DFT results

We ran DFT-HSE06 on Sc₂HfGa (space group No. 123) and found that its volume is 21.2 Å³ per atom.
We ran DFT-PBEsol on ordered ZnZr₀.₅Ti₀.₅O₃ (space group No. 146) and found that its volume is 10.9 Å³ per atom.
We ran DFT-HSE06 on SrTaNO2 (space group I4cm) and found that its volume is 13.1 Å³ per atom.
When Zr₂VMo (space group No. 166) is calculated with DFT-HSE06, the volume is 18.8 Å³ per atom.
When ZnO (space group R3m) is calculated with PET-OMAD-S (machine-learned potential), the volume is 11.8 Å³ per atom. Experimentally, ZnO (P63mc) has a volume of 11.90 Å³/atom (293 K, diffraction).
We ran OFR2 on Zn₃MoO₆ (space group No. 146) and found that its volume is 10.8 Å³ per atom.
When Zr₄N₄At₃Br (space group No. 42) is calculated with rVV10, the volume is 25.1 Å³ per atom.
We ran DFT-r2SCAN on La₃Zn (space group No. 123) and found that its volume is 31.8 Å³ per atom.
When Pb₂SnSSe₂ (space group No. 44) is calculated with HISS, the volume is 27.8 Å³ per atom.
We ran DFT (LDA) on ordered Ga₀.₇₅Al₀.₂₅P₀.₂₅As₀.₇₅ (space group No. 25) (+0.75% strain applied along the [010] axis) and found that its volume is 21.8 Å³ per atom.
We ran PBEsol+D3(BJ) on ordered RbLiZn₀.₅Cd₀.₅Se₂ (space group No. 21) and found that its volume is 23.4 Å³ per atom.
When CaPdO₃ (space group No. 148) is calculated with DFT-PBEsol, the volume is 12.4 Å³ per atom.
When ordered In₀.₅Al₀.₅S₀.₂₅Se₀.₇₅ (space group No. 8) is calculated with rVV10, the volume is 27.1 Å³ per atom.
When AgAuSn₈ (space group No. 21) (+2% biaxial strain parallel to (100)) is calculated with DFT-r2SCAN, the volume is 26.2 Å³ per atom.
When Sc3ZnN (space group Pm-3m) is calculated with DFT-PBEsol, the volume is 16.5 Å³ per atom.
When Cu₂SnTe₃ (space group No. 44) is calculated with HSE12s, the volume is 29.2 Å³ per atom.
When MgZn2S2Te (space group P3m1) is calculated with mBEEF, the volume is 23.8 Å³ per atom.
When BaNi (space group No. 194) is calculated with MACE-MPA-0 (machine-learned potential), the volume is 28.6 Å³ per atom.
We ran rev-vdW-DF2 on Ta3Ru (space group P4/mmm) and found that its volume is 16.8 Å³ per atom.
When TaNbNi2 (space group P4/mmm) is calculated with DFT (LDA), the volume is 13.4 Å³ per atom.
We ran DFT-r2SCAN on Pt2Al (space group Cmc21) and found that its volume is 15.2 Å³ per atom.
We ran HSE12s on LuScCS (space group No. 160) and found that its volume is 16.4 Å³ per atom.
When Y2Ge (space group R-3m) is calculated with DFT-HSE06, the volume is 30.6 Å³ per atom.
When SrMgZnGa2 (space group I-4m2) is calculated with r2SCAN+D3(BJ), the volume is 21.4 Å³ per atom.